Simulation summary

## WCoNiSi₆ [P3m1, No. 156]
vdW-DF results
remark: doubtful: it includes the strain energy of another functional's geometry
formation energy: 0.0 eV per atom

## gamma-magnesium hydride, under biaxial strain of +2% in the (001) plane
vdW-DF-cx results
electron effective mass: 0.39 electron masses

## VNiSi [F4̄3m, No. 216]
DFT-PBEsol results
volume: 13 Å³ per atom

## Mg₄SnGeSi₂O₁₂ [P1, No. 1], under biaxial strain of -1% in the (100) plane
DFT-PBEsol results
longest distance from Si to its first shell of neighbours: 1.671 Å
strain normal to the (100) plane: 1.077 %

## tetragonal zirconium dihydride
DFT-PBEsol results
lattice constant a: 3.513 Å
lattice constant c: 4.342 Å
density: 5.778 g/cm³
mean distance to the nearest neighbour: 2.065 Å
lab value: a = 3.506, c = 4.455 Å (diffraction), density 5.6 g/cm³ (298 K)

## zinc sulphide (ZnS) [P6₃/mmc, No. 194]
DFT-r2SCAN results
formation energy: -0.6 eV per atom
lab value: ZnS (F-43m): formation enthalpy -1.0674 eV/atom (298 K, more stable of two crystalline forms)

## nickel(II) oxide (NiO) [R3̄m, No. 166], under uniaxial strain of +2% in the [112̄0] direction, other dimensions fixed
rigid-ion Morse (force field) results
energy relative to the unstrained cell: 3.803 meV/atom
uniaxial stress, positive in tension: 6.465 GPa

## Sc2InAlN4 [P2/m], -1.5% biaxial strain in the (001) plane, other dimensions held
GW (G0W0 from PBE) results
calculated smallest direct gap: 2.624 eV

## Pt3Fe [C2/m]
DFT-PBEsol results
magnetic moment: 0.9 μB per atom
lab value: Pt3Fe (disordered, Fm-3m): saturation moment per atom 1 μB (disordered by plastic deformation, 24.9 at.% Fe)

## EuLu₂ZnO₅ [I4/mcm, No. 140]
PBE+U results
largest spin moment on one atom: 6.730 μB

## Cs₂Ag₂TiTe₄ [P4₂/mcm, No. 132]
PET-MAD-S 1.6 (machine-learned potential) results
shear modulus (Hill average): 10.36 GPa
Young's modulus (Hill average): 26.59 GPa
elastic constant C11: 37.87 GPa
elastic constant C12: 12.97 GPa
elastic constant C13: 14.19 GPa
elastic constant C33: 27.48 GPa

## WO3 [Pm-3m]
DFT-PBE results
remark: doubtful
electron effective mass: 0.24 electron masses
lab value: WO3 (P21/c): electron mass 0.9 m_e (298 K, approximate value)

## CoNi₂ [Fm3̄m, No. 225]
SevenNet-0 (machine-learned potential) results
remark: without LO-TO splitting
highest zone-center phonon: 246 cm⁻¹

## Fe₂Ni [I4/mmm, No. 139], at a pressure of 4.5 GPa
DFT-PBE results
density of states within about 0.2 eV of the Fermi level: 0.792 states/eV per atom
mean Fermi velocity: 3.633 10⁵ m/s
spin polarisation near the Fermi level: -28.92 %
largest spin moment on one atom: 2.482 μB

## Ba₄CoTaO₈ [Cmmm, No. 65]
PBE+U results
largest spin moment on one atom: 3.060 μB

## MgSnZn₂O₄ [P4̄2m, No. 111]
WC results
calculated smallest direct gap: 0.904 eV

## GaAlAs₂ [Pmc2₁, No. 26]
AM05 results
calculated smallest direct gap: 1.157 eV

## chromium difluoride (CrF₂) [P2₁/c, No. 14], +1.5% axial strain in the [100] direction
DFT-r2SCAN results
longest distance from F to its first shell of neighbours: 1.997 Å
mean transverse strain: -0.531 %

## Ti₂NbVO₈ [Cmm2, No. 35], at a pressure of 6 GPa
RPBE results
magnetic moment: 0.2 μB per atom

## CuMnP [P4/nmm, No. 129], under uniaxial strain of +2.4% in the [100] direction, other dimensions fixed
WC results
density of states within about 0.2 eV of the Fermi level: 0.253 states/eV per atom
largest spin moment on one atom: 3.170 μB

## TiRu₃O₈ [C2/m, No. 12]
DFT-PBE results
remark: doubtful: it includes the strain energy of another functional's geometry
formation energy: -1.5 eV per atom

## chromium thiophosphate (CrPS₄) [C2/m, No. 12], under biaxial strain of -2.25% in the (001) plane
DFT (LDA) results
magnetic moment: 0.5 μB per atom

## Hf₄VCN₄ [R3m, No. 160]
DFT-PBE results
density: 12.25 g/cm³
mean distance to the nearest neighbour: 2.227 Å
lattice constant a: 3.191 Å
lattice constant c: 38.41 Å
mean distance from the V site to its 6 nearest neighbours: 2.171 Å

## MoCo₂ [Fd3̄m, No. 227]
revTPSS results
density of states within about 0.2 eV of the Fermi level: 1.508 states/eV per atom
spin polarisation near the Fermi level: -29.05 %
largest spin moment on one atom: 1.168 μB

## Sn₂GeSe₆ [P3̄1m, No. 162], under biaxial strain of -1.2% in the (0001) plane
r2SCAN+D3(BJ) results
strain normal to the (0001) plane: 0.923 %

## CdZn₂O₃ [P6₃mc, No. 186]
PET-OMAD-S (machine-learned potential) results
lowest optical phonon at the zone centre (negative if imaginary): 29.72 cm⁻¹

## Sn2Ge2SSe7 [Cm]
r2SCAN+rVV10 results
remark: doubtful: it includes the strain energy of another functional's geometry
formation energy: -0.3 eV per atom

## BaLi₂ [P6/mmm, No. 191], at the lattice parameters of BaAu₂
DFT-PBE results
mean distance to the nearest neighbour: 3.049 Å
mean distance from the Li site to its 3 nearest neighbours: 2.812 Å

## half-Heusler MnPtSn, at a pressure of 12 GPa
PW91 results
magnetic moment: 1.1 μB per atom
lab value: MnPtSn (C1b, F-43m) at ambient pressure: saturation moment per atom 1.17 μB

## Heusler MnCo2Si [Fm-3m]
DFT-PBEsol results
density of states within about 0.2 eV of the Fermi level: 0.308 states/eV per atom
mean Fermi velocity: 5.046 10⁵ m/s
spin polarisation near the Fermi level: 97.83 %
largest spin moment on one atom: 2.848 μB
lab value: ordered moment 3.57 μB (Heusler, for Mn)

## wurtzite GaAs [P63mc], +0.75% biaxial strain in the (0001) plane
RPBE results
remark: without LO-TO splitting
highest zone-center phonon: 240 cm⁻¹
lab value: GaAs (P63mc): highest zone-centre phonon 267 cm⁻¹ (nanostructure, Raman scattering at room temperature)

## LuSi₂TaO₈ [I4̄m2, No. 119]
HSEsol results
calculated band gap: 5.2 eV